BaBi2O6 (space group P-31m, no. 162) by r²SCAN → volume 17.5 Å³/atom
Y4Ni2CdSn (space group I4/mcm, no. 140) by BEEF-vdW → energy of formation -0.51 eV/atom
NaGaAlF7 (space group Imma), element: Na, temperature: 600, vacancies: 2 by PET-MAD, by classical dynamics (remark: an upper limit) → log10 of Na's tracer diffusion coefficient (or its upper limit) at 600 K with 2% of its sites empty, in dynamics under a universal potential -6.38 cm²/s, log10 of Na's ionic conductivity (or its upper limit) at 600 K with 2% of its sites empty, in dynamics under a universal potential -2.01 S/cm
Ba2CuS (space group P-3m1) by GGA-PBE → density 4.40 g/cm³, energy above competing phases 89 meV/atom, cohesive energy 3.61 eV/atom, states at Fermi level 0.75 per eV per atom
Ba2CaPd2 (space group P4/mbm, no. 127), (001) facet by r²SCAN (remark: perhaps lowered by a distortion) → surface energy 0.50 J/m2
Y2ScO3Br3 (space group C2/m, no. 12) by r²SCAN → density 4.60 g/cm³, cohesive energy 5.91 eV/atom
LaAgO2 (space group R-3m) by r2SCAN, with faces that PET-OMat relaxed and DFT didn't → formation energy of a 5 nm particle, from slabs that a learned potential alone relaxed -2.283 eV per atom
Sc3Sn7 (space group Cmmm, no. 65) by r²SCAN → density 6.76 g/cm³, energy above competing phases 43 meV/atom, cohesive energy 3.87 eV/atom, states at Fermi level 0.36 per eV per atom
La4Rh7Tl6 (space group Im-3m, no. 229) by r²SCAN → net moment 0.00 μB/atom
NiHg (space group Pm-3m, no. 221) by r²SCAN → energy of formation 0.23 eV/atom
LaMgSi (space group P6_3/mmc, no. 194) by r²SCAN → largest atomic moment 0.22 μB, magnetisation 0.10 T, size of the spin polarisation at Fermi level 1 %, lead of parallel spins over the best other order 9 meV per magnetic atom
LiBrO3 (space group P213) by HSE → calculated least direct gap 6.21 eV
BaNiTeO6 (space group P312, no. 149), non-spin-polarized by r2SCAN+rVV10 → energy of formation -1.69 eV/atom
half-Heusler LuPtSb (space group F-43m) by r²SCAN → net moment 0.00 μB/atom
CeRu2OsB2 (space group Cmmm) by r2SCAN+rVV10 → calculated band gap 0.00 eV
Fe2PdCuSb2 (space group Pmma, no. 51) by r²SCAN → density 8.80 g/cm³, energy above competing phases 116 meV/atom, cohesive energy 3.79 eV/atom, states at Fermi level 0.44 per eV per atom
Pt2ZrIn (space group Fm-3m, no. 225), (211) facet by r²SCAN → surface energy 1.43 J/m2
orthorhombic perovskite KHgF3, element: F, temperature: 800, vacancies: 0 by PET-MAD, by classical dynamics (remark: an upper limit) → log10 of F's tracer diffusion coefficient (or its upper limit) at 800 K in the perfect crystal, in dynamics under a universal potential -6.13 cm²/s, log10 of F's ionic conductivity (or its upper limit) at 800 K in the perfect crystal, in dynamics under a universal potential -0.94 S/cm
WMo3Se8 (space group P63/mmc) by r2SCAN+rVV10 → energy of formation -0.72 eV/atom
ScAlO3 (space group R3c, no. 161) by r2SCAN+rVV10 → volume 9.7 Å³/atom; vs experiment: ScAlO3 (Pnma): volume 9.30 Å³/atom (283 K, diffraction)
Pt3Be2Pb (space group P6/mmm, no. 191) by GGA-PBE → density 14.33 g/cm³, energy above competing phases 160 meV/atom, cohesive energy 4.91 eV/atom, states at Fermi level 0.38 per eV per atom
alpha-CdSO4 by GGA-PBE → calculated band gap 3.07 eV
PbBi2O6 (space group P-31m, no. 162) by HSE → calculated least direct gap 1.81 eV
SrLaGaO4 (space group I4mm) by HSE → calculated least direct gap 5.07 eV, density 6.46 g/cm³, energy above competing phases 27 meV/atom; vs experiment: SrLaGaO4 (K2NiF4 type, I4/mmm): density 6.388 g/cm³